Q: What does MEAM (force field) give for L12 Ni3Mn in Pm-3m (+0.5% biaxial strain in the (111) plane)?
A: The cell volume per atom is 11.4 Å3/atom.
In the lab, unstrained Ni3Mn (Pm-3m) shows a volume of 11.60 Å³/atom (diffraction).